First-principles data

At the MACE-MPA-0 (machine-learned potential) level, ordered Zr0.5Ti0.5Si2 (F222) shows a cell volume per atom of 15 Å^3/atom.
At the PBEsol level, Al4GaInN6 (Cm) shows a cell volume per atom of 11 Å^3/atom.
Experiment gives RuAl (Pm-3m) a volume of 13.39 Å³/atom (diffraction). At the PBE level, ruthenium aluminide (R-3m) shows a cell volume per atom of 14 Å^3/atom.
Measurements on ZnTe (F-43m) find a volume of 28.22 Å³/atom (diffraction). At the PBE level, sphalerite zinc telluride shows a cell volume per atom of 29 Å^3/atom.
At the PET-OMat-S (machine-learned potential) level, ordered In0.5Al0.5P0.5Sb0.5 (P3m1) shows a cell volume per atom of 28 Å^3/atom.
At the PET-MAD-S 1.6 (machine-learned potential) level, Ge3SSb2Se2Te3 (Cm) shows a cell volume per atom of 29 Å^3/atom.
When LiCl (Fm-3m) is measured, the volume is 17.00 Å³/atom (diffraction). At the MACE-MPA-0+D3(BJ) (machine-learned potential) level, rock-salt LiCl (Fm-3m) shows a cell volume per atom of 16 Å^3/atom.
At the PBEsol level, HfMo2ScW2 (Imm2) shows a cell volume per atom of 18 Å^3/atom.
In the lab, LiSbO3 (Pnna) shows a volume of 10.78 Å³/atom (diffraction). At the PBEsol level, LiSbO3 (R-3) shows a cell volume per atom of 11 Å^3/atom.
According to PBE, ordered In0.5Al0.5N (Pna21) has a cell volume per atom of 13 Å^3/atom.
In the lab, Rb2SnI6 (Fm-3m) shows a volume of 43.36 Å³/atom (diffraction). According to PBEsol, cubic vacancy-ordered double perovskite rubidium hexaiodostannate has a cell volume per atom of 42 Å^3/atom.
According to r2SCAN, AlB2BaO7Sc (R3) has a cell volume per atom of 16 Å^3/atom.
In the lab, ScAs (Fm-3m) shows a volume of 20.39 Å³/atom (diffraction). According to PET-OMat-S (machine-learned potential), NaCl-type scandium arsenide has a cell volume per atom of 21 Å^3/atom.
Experimentally, SiO2 (P41212) has a volume of 14.11 Å³/atom (10 K, diffraction). According to BKS (force field), α-cristobalite SiO2 (P41212) has a cell volume per atom of 13 Å^3/atom.
According to rVV10, ordered Sn0.5Ge0.5Sb2Te4 (Cm) has a cell volume per atom of 34 Å^3/atom.
In the lab, MgF2 (P42/mnm) shows a volume of 10.88 Å³/atom (diffraction). According to PET-OMAD-S (machine-learned potential), MgF2 (Pa-3) has a cell volume per atom of 10 Å^3/atom.
Experiment gives FeRh (Pm-3m) a volume of 13.41 Å³/atom (diffraction). At the PBEsol level, CsCl-type iron rhodium shows a cell volume per atom of 13 Å^3/atom.
At the PBEsol level, Co5Mg12Ni (C222) shows a cell volume per atom of 17 Å^3/atom.
At the PET-OMAD-S (machine-learned potential) level, GeMo2Si5W (Cm) shows a cell volume per atom of 14 Å^3/atom.
In experiments on PtGe2 (Pnnm), the volume is 17.39 Å³/atom (diffraction). According to PBE, platinum digermanide (Pnnm) has a cell volume per atom of 18 Å^3/atom.
At the PBE level, ordered Ba0.5Sr0.5Pb (Pm) shows a cell volume per atom of 40 Å^3/atom.
In the lab, Sc2Ni2Sn (P4/mbm) shows a volume of 17.00 Å³/atom (diffraction). According to SevenNet-l3i5 (machine-learned potential), Sc2Ni2Sn (P4/mbm) has a cell volume per atom of 17 Å^3/atom.
According to r2SCAN, ordered In0.5Al0.5As0.5Sb0.5 (P3m1) has a cell volume per atom of 29 Å^3/atom.
At the SevenNet-0 (machine-learned potential) level, Ti3TaNi2Al6 (P2/m) shows a cell volume per atom of 15 Å^3/atom.